Simulation summary

cubic ordered Zn$_{0.25}$Cd$_{0.75}$O (Pm-3m, no. 221)
functional: PBE
frequency of the highest optical mode at Γ in the computed cell: 400.8 cm^-1

zircon-type HfSiO$_4$
functional: SevenNet-l3i5+D3(BJ) (machine-learned potential)
V/N: 10.8 Å³/atom
experimental value: volume = 10.73 Å³/atom (diffraction)

monoclinic Ta$_2$WMo$_2$ (Cm, no. 8)
functional: EAM (force field)
lowest zone-centre optic mode frequency (negative when imaginary): 91.14 cm^-1

Ga2Al3 (C2/m), (010) surface, 7.4 Å film
functional: PBE
average nearest-neighbor distance: 2.799 Å
height difference between the highest and lowest nuclei in the film: 5.789 Å
closest atom–atom distance: 2.762 Å

orthorhombic HfZrC (Pmn2$_1$, no. 31), tantalum-on-hafnium substitution, 1 out of 8
functional: LDA
density of states N(E) averaged over approximately E$_F$ ± 0.4 eV: 0.623 states/eV per atom

monoclinic ordered Sc$_{0.5}$Ga$_{0.25}$Al$_{0.25}$N (Cm, no. 8)
functional: PBE
static dielectric constant κ: 63.9

tetragonal NiCu(1 1 0) surface (P4/nmm, no. 129), t$_{film}$ = 5.3 Å
functional: MACE-MPA-0 (machine-learned potential)
surface energy per unit area: 1.90 J m⁻²

monoclinic ordered In$_{0.5}$Al$_{0.5}$P$_{0.25}$As$_{0.75}$(0 1 0) surface (Cm, no. 8), t$_{film}$ = 8.2 Å
functional: LDA
remark: doubtful: it includes the strain energy of another functional's geometry
surface energy per unit area: 0.77 J m⁻²

ordered GaSe$_{0.5}$S$_{0.5}$, neutral selenium vacancy in a sheet, 36-atom cell, chemical potentials of the pure elements
functional: PBE
E$_f$: 2.40 eV

tetragonal AgCuAl$_2$(1 1 0) surface (P4mm, no. 99), t$_{film}$ = 6.0 Å
functional: r2SCAN
electron work function: 4.38 eV

Ta2O5 (Cmmm), (110) surface, 11.0 Å film
functional: r2SCAN
remark: doubtful: it includes the strain energy of another functional's geometry
surface energy per unit area: 0.73 J m⁻²

zinc-blende GaBi, neutral oxygen interstitial, 32-atom simulation cell
functional: AM05
remark: doubtful
density of states N(E) averaged over approximately E$_F$ ± 0.4 eV: 0.213 states/eV per atom

pyrite-type OsS2 (Pa-3), (001) surface, 5.6 Å film
functional: r2SCAN
valence band maximum below the vacuum level: 5.05 eV

monoclinic GaAl$_5$As$_2$P$_4$ (Pm, no. 6)
functional: PBEsol
remark: doubtful: it includes the strain energy of another functional's geometry
enthalpy of formation: -0.50 eV per atom

tetragonal SiO$_2$(1 1 0) surface (I-4, no. 82), t$_{film}$ = 6.2 Å
functional: PBE
valence band maximum below the vacuum level: 7.97 eV
experimental value: SiO2 (amorphous): ionisation energy = 9.4 eV

LaCuOSe (P4/nmm), Ti substituting for La, 1 in 8
functional: PBEsol
total spin moment per cell: 1 Bohr magnetons
largest atomic spin magnetic moment: 0.668 Bohr magnetons